Crystal & Symmetry & System & Method & Remark & Result & measured \\
\hline
Ca$_2$AuCuP$_2$ & P$\bar{6}$m2, no. 187 & - & LDA & - & average volume per atom 18.7 Å3/atom & - \\
NaMoO$_2$ & R$\bar{3}$m, no. 166 & - & PBEsol & - & elastic stiffness constant C$_{13}$ 85.79 GPa; elastic stiffness constant C$_{33}$ 293.4 GPa; elastic stiffness constant C$_{44}$ 92.58 GPa; isotropic Poisson ratio (VRH) 0.264; polycrystalline longitudinal sound velocity 6.918 km s⁻¹; v$_t$ (polycrystal) 3.920 km s⁻¹ & - \\
InBiO$_4$ & Cmmm, no. 65 & - & PBEsol & doubtful: two programs disagree under PBEsol & minimum optical phonon frequency ω$_{min}$ at the Γ point (imaginary modes negative) 53.41 cm^-1 & - \\
ordered Pd$_2$Si$_{0.5}$Ge$_{0.5}$ & Imma, no. 74 & - & BEEF-vdW & - & D(E) averaged from about 0.4 eV below to about 0.4 eV above E$_F$ 0.223 states/eV per atom & - \\
ordered MgS$_{0.2}$Se$_{0.8}$ & Immm, no. 71 & external pressure of 4 GPa & r2SCAN & - & average volume per atom 18.8 Å3/atom & - \\
Au$_2$Al$_2$SSe$_3$ & C2, no. 5 & - & mTASK & - & calculated energy gap 3.30 eV & - \\
Ca2RuIrGaSi & Pmm2 & - & HSE06 & - & bulk modulus B$_0$ 65 GPa & - \\
RbCuO & I4/mmm, no. 139 & - & LDA & doubtful: it includes the strain energy of another functional's geometry & E$_f$ -1.08 eV atom⁻¹ & - \\
Nb$_5$Pd & Cmmm, no. 65 & -2% biaxial strain parallel to (010) & r2SCAN & - & maximum distance from Nb to its first-shell neighbors 3.326 Å; strain perpendicular to the (010) plane 2.172 % & - \\
α-Al & - & -3.6% uniaxial strain parallel to [111] & LAK & doubtful: the k-mesh, or the interpolation on it, may be too coarse & average volume per atom 15.5 Å3/atom & unstrained Al (Fm-3m): volume 16.41 Å³/atom (diffraction) \\
PbBi$_2$HfO$_6$ & R3, no. 146 & - & LDA & - & average volume per atom 15.3 Å3/atom & - \\
HfSn$_2$S$_4$Se$_2$ & Cm, no. 8 & +2.4% biaxial strain parallel to (001) & r2SCAN+D3(BJ) & without LO-TO splitting & highest phonon wavenumber at q = 0 (without LO–TO splitting) 314 cm^-1 & - \\
VWIrAu & Pmmm & - & HSE06 & - & average volume per atom 14.7 Å3/atom & - \\
TiSi$_3$C$_4$ & Pmm2, no. 25 & +0.5% biaxial strain parallel to (001) & SevenNet-l3i5 (machine-learned potential) & - & average volume per atom 11.0 Å3/atom & - \\
Mg$_2$ZnO$_3$ & Cc, no. 9 & -2.4% biaxial strain parallel to (001) & rigid-ion Morse (force field) & - & elastic strain energy 10.09 meV per atom; mean in-plane stress (negative in compression) -5.749 GPa & - \\
BaSrFe4P2As2 & Amm2 & - & PBEsol+DMFT & - & largest lasting magnetic moment of any d shell in the paramagnetic regime 0.297 Bohr magnetons; max. d-shell μ$_{inst}$ 1.757 Bohr magnetons; effective mass enhancement 1.443 & - \\
Al$_3$N$_2$As & P3m1, no. 156 & - & r2SCAN & without LO-TO splitting & highest phonon wavenumber at q = 0 (without LO–TO splitting) 712 cm^-1 & - \\
InGa$_3$Sb$_3$As & Pmm2, no. 25 & - & WC & - & calculated energy gap 0.00 eV & - \\
MgCdHgS$_3$ & Cm, no. 8 & - & PBEsol & doubtful & mean electronic dielectric constant ε$_∞$ 6.355; directionally averaged long-wavelength refractive index 2.521 & - \\
Mg6AuZn & I4/mmm & - & PET-OMat-S (machine-learned potential) & - & isotropic shear modulus μ (Hill approximation) 20.52 GPa; VRH Young's modulus 53.10 GPa; elastic stiffness constant C$_{11}$ 83.95 GPa; elastic stiffness constant C$_{12}$ 15.16 GPa; elastic stiffness constant C$_{13}$ 37.28 GPa; elastic stiffness constant C$_{33}$ 45.38 GPa & - \\
PdCu$_7$ & Fm$\bar{3}$m, no. 225 & - & HSE06 & - & D(E) averaged from about 0.2 eV below to about 0.2 eV above E$_F$ 0.184 states/eV per atom & - \\
CsAlSi & P63/mmc & - & PET-OMat-S+D3(BJ) (machine-learned potential) & - & bulk modulus B$_0$ 32 GPa & - \\
Fe$_6$Ga$_2$C & P4/mmm, no. 123 & - & LDA & doubtful: it includes the strain energy of another functional's geometry & E$_f$ -0.11 eV atom⁻¹ & - \\
Mg$_2$Cd$_2$HgTe$_5$ & R3m, no. 160 & -1.2% biaxial strain parallel to (0001) & r2SCAN & - & elastic strain energy 2.238 meV per atom; mean in-plane stress (negative in compression) -0.871 GPa & - \\
SrVNiAs$_2$ & I$\bar{4}$m2, no. 119 & - & HSE06 & doubtful: it includes the strain energy of another functional's geometry & E$_f$ -0.88 eV atom⁻¹ & - \\
Zn2Cu & P4/nmm & - & r2SCAN & - & minimum optical phonon frequency ω$_{min}$ at the Γ point (imaginary modes negative) 81.12 cm^-1 & - \\
In$_4$BAs$_4$Sb & R3m, no. 160 & - & r2SCAN & without LO-TO splitting & highest phonon wavenumber at q = 0 (without LO–TO splitting) 586 cm^-1 & - \\
Ta3NbNi4Ga4 & P-43m & - & PBEsol & - & calculated energy gap 0.22 eV & - \\
ZnPd$_2$Cu & Fm$\bar{3}$m, no. 225 & +0.8% biaxial strain parallel to (110) & CHGNet 0.3.0 (machine-learned potential) & without LO-TO splitting & highest phonon wavenumber at q = 0 (without LO–TO splitting) 159 cm^-1 & - \\
ordered Mg$_{0.5}$Cd$_{0.5}$S & P$\bar{4}$m2, no. 115 & - & LAK & - & average volume per atom 24.6 Å3/atom & - \\
Nb$_3$W$_3$Mo$_3$Mn$_2$Fe & Imm2, no. 44 & - & HSE06 & doubtful & average volume per atom 15.7 Å3/atom & - \\
Mg$_2$Zn$_5$S$_7$ & R3m, no. 160 & - & PBEsol & - & ε(0) 8.4 & - \\